Calculated properties

| Formula | Space group | System | measured | Theory | Remark | Result |
|---|---|---|---|---|---|---|
| TiMoS4 | P-6m2 | - | - | DFT (LDA) | doubtful | density of states within about 0.2 eV of the Fermi level 0.220 states/eV per atom |
| Si4CSn3 | Pm | - | - | DFT (PBEsol) | - | energy of formation 0.31 eV/atom |
| HgCdSeTe | P3m1 | - | - | DFT (PBE) | - | energy of formation -0.33 eV/atom |
| Cd2Li2NP | R3m | - | - | DFT (PBEsol) | - | density of states within about 0.2 eV of the Fermi level 0.056 states/eV per atom |
| laffittite (HgAgAsS3) | - | +1.6% (010) biaxial strain | unstrained HgAgAsS3 (Cc): volume 21.86 Å³/atom (diffraction) | DFT (PBE) | - | volume 24.1 Å³/atom |
| Ti2SrBaO6 | P4/mmm | +1.5% (001) biaxial strain | Ba0.5Sr0.5TiO3 (alloy, Pm-3m): optical gap 3.05 eV (film, spin-coated at 5500 rpm on Si(100), annealed 850 C, reflectance Tauc plot) | GW (G0W0@PBE) | - | computed band gap 3.16 eV |
| MoS2 | - | sheet, +1.6% uniaxial strain in its plane, at right angles to a shortest lattice vector, other dimensions held | - | DFT (PBEsol) | - | ionization energy 5.95 eV |
| ZrP2 | Pnma | uniaxial ε_[010] = -1.5%, ε⊥ = 0 | - | DFT (LDA) | doubtful: the average over energy may be far from the value at the Fermi level itself, and can even change the other way | density of states within about 0.4 eV of the Fermi level 0.179 states/eV per atom |
| ordered GaSe0.75S0.25 | P3m1 | - | - | PBE+D3(BJ) | - | volume 23.6 Å³/atom |
| Cd3AgAu3Co | P4mm | uniaxially strained by -1.6% along [001] | - | DFT (PBE) | - | mean transverse strain 0.778 % |
| MnCs2S2 | Ibam | - | volume 33.54 Å³/atom (diffraction) | PET-OMat-S (machine-learned potential) | - | volume 34.0 Å³/atom |
| InGa3Se2S2 | P3m1 | +1% uniaxial strain along [11-20] | - | PBE+D3(BJ) | - | hole mass (harmonic mean over directions) 0.281 m_e; energy relative to the unstrained cell 0.545 meV/atom; uniaxial stress, positive in tension 0.789 GPa |